First-principles data

Formula, Symmetry, Case, Theory, Remark, Result, experimental value
CuYS₂, Pnma, -, PBE+D3(BJ), -, heat of formation -1.5 eV per atom, -
Sb₂S₃ (antimony sulfide), -, "freestanding sheet, -0.5% biaxial strain in its plane", SCAN, -, CBM depth below vacuum 5.0 eV, -
Al₃As₂Sb, P3m1, -, SevenNet-l3i5 (machine-learned potential), -, shear modulus (VRH average) 26.55 GPa; aggregate Young's modulus Y (VRH) 69.12 GPa; elastic tensor component C11 93.85 GPa; elastic tensor component C12 39.67 GPa; elastic tensor component C13 37.37 GPa; elastic tensor component C33 107.1 GPa, -
Pb₃HfZrTiO₉, P3m1, +2% biaxial strain in the (0001) plane, revPBE, -, mean atomic volume 15 Å3/atom, -
ordered Cd₀.₅Zn₀.₅O, P3m1, -, PBE, -, mean atomic volume 14 Å3/atom, -
BaSrTi2O6, R3m, -, HSEsol, -, calculated direct band gap 3.511 eV, "BaSrTi2O6 (alloy, Pm-3m): smallest direct gap = 3.96 eV (film, optical transmittance)"
CdHgBr₂I₂, P-4m2, -, PBE+D3, -, effective mass of electrons 0.26 m0, -
layered perovskite Sr₂MoO₄, I4/mmm, at 8 GPa, rev-vdW-DF2, -, electronic DOS in a window of about ±0.2 eV centered on the Fermi energy 0.325 states/eV per atom, -
Sn₂TeO₅, C2/c, -, PBEsol, -, mh* (harmonic average over directions) 0.986 m0, -
PtCoNiPdSi8, R3m, -, r2SCAN+rVV10, -, electronic DOS in a window of about ±0.4 eV centered on the Fermi energy 0.183 states/eV per atom, -
Cd₅S₃SeTe, Imm2, -, LDA, -, mean atomic volume 27 Å3/atom, -
LaAlTa₂O₈, P2, -, r2SCAN, -, mh* (harmonic average over directions) 2.232 m0, -
ordered PtGe₀.₅Si₀.₅, Pmc2₁, -0.75% uniaxial strain along [010], MACE-MPA-0 (machine-learned potential), -, "ΔE vs. the undeformed cell 0.394 meV atom⁻¹; σ (uniaxial, tension positive) -1.025 GPa", -
FeCo2NiB2, Cm, -1% biaxial strain in the (010) plane, PBEsol, doubtful, net magnetic moment μ 0.6 μB per atom, -
InSbS₃, C2/m, -, PET-OMAD-S+D3(BJ) (machine-learned potential), without LO-TO splitting, highest phonon wavenumber at q = 0 (without LO–TO splitting) 342 cm⁻¹, -
double perovskite strontium magnesium tungstate, I4/m, -1% biaxial strain in the (001) plane, PBEsol, -, effective mass of electrons 1.20 m0, -